* Mg₂TaIn (space group P4/mmm, no. 123): DFT-PBEsol second-order elastic constant C13 48.78 GPa, second-order elastic constant C33 145.5 GPa, second-order elastic constant C44 63.44 GPa, direction-averaged Drude plasma frequency 4.062 eV, in-plane Drude plasma frequency 4.104 eV, unscreened plasma frequency along c 3.975 eV
* Sn₄Si₅Ge (space group Imm2, no. 44): DFT-PBEsol volume 25.6 Å^3/atom
* K4OBrI (space group I4mm): DFT-HSE06 (remark: doubtful: it includes the strain energy of another functional's geometry) E_f -1.48 eV per atom
* Sr2Al3Sn (space group R-3m): DFT-PBEsol ρ(300 K) 26.2 μΩ-cm
* MgPb2Br5Cl (space group Cm): DFT-r2SCAN lowest Γ-point phonon frequency excluding acoustic modes (imaginary reported as negative) 32.77 cm^-1, mean clamped-ion dielectric constant 4.037, direction-averaged n(0) 2.009
* NaNCO (space group R-3, no. 148): r2SCAN+D3(BJ)-ATM (remark: without LO-TO splitting) maximum zone-center phonon frequency (no LO-TO splitting) 2183 cm^-1
* magnesium sulfide (space group P4₂/mnm, no. 136): DFT-r2SCAN volume 23.5 Å^3/atom [expt.: MgS (Fm-3m): volume 17.61 Å³/atom (diffraction)]
* BaAgPO₄ (space group I-4, no. 82): r2SCAN+D3(BJ) effective mass of electrons 0.56 mₑ
* Cs₃CuF₆ (space group P-1, no. 2): DFT-r2SCAN (remark: doubtful) hole conductivity effective mass (directional harmonic mean) 1.866 mₑ
* Fe₆Co₃SiGe₂ (space group C2/m, no. 12): DFT-r2SCAN E_f -0.10 eV per atom
* LaGaAl (space group C2/m, no. 12): MACE-MPA-0 (machine-learned potential) bulk modulus B 58 GPa
* Mg3CdSe4 (space group P-43m): DFT-r2SCAN E_f -1.29 eV per atom
* La₁₀MgCd (space group I4/mmm, no. 139): MACE-MPA-0 (machine-learned potential) bulk modulus B 28 GPa
* HgSbP (space group P3m1): rVV10 volume 29.4 Å^3/atom
* BeHg₂Se₃ (space group Cmc2₁, no. 36): MACE-MPA-0+D3(BJ) (machine-learned potential) ΘD (elastic) 182.8 K
* Ca₄Fe (space group Pm-3m, no. 221), lattice fixed to that of Ca₄Pt: SCAN magnetic moment 0.48 Bohr magnetons per atom
* PdAuAgCu (space group I-4m2): PET-OMat-S (machine-learned potential) volume 15.7 Å^3/atom
* La3YS8 (space group P1): DFT-PBEsol hole conductivity effective mass (directional harmonic mean) 0.810 mₑ
* Mg₂CuSn (space group P4/mmm, no. 123), lattice fixed to that of Mg₂AuSn: DFT-HSE06 (remark: doubtful) ⟨vF⟩ 10.41 10⁵ m/s
* Sc₅Ga₃N₈ (space group Pmmm, no. 47): DFT-r2SCAN volume 10.7 Å^3/atom
* tetragonal silver gallium sulfide: PET-MAD-S 1.6 (machine-learned potential) E_f -0.66 eV per atom [expt.: formation enthalpy -302.8 kJ/mol (298 K, EMF)]
* Ag₂ZnSiSe₃S (space group Pmn2₁, no. 31): rev-vdW-DF2 (remark: doubtful: it includes the strain energy of another functional's geometry) alloy formation enthalpy from the Pmn21 parent compounds Ag₂ZnSiS₄ and Ag₂ZnSiSe₄ -3.793 meV/atom
* Mo2B (space group P-31m): DFT (LDA) near-Fermi-level density of states (DOS, window half-width ≈ 0.4 eV) 0.521 states/eV per atom
* SnIn₄S₇ (space group P-3m1, no. 164): r2SCAN+rVV10 lowest Γ-point phonon frequency excluding acoustic modes (imaginary reported as negative) -85.84 cm^-1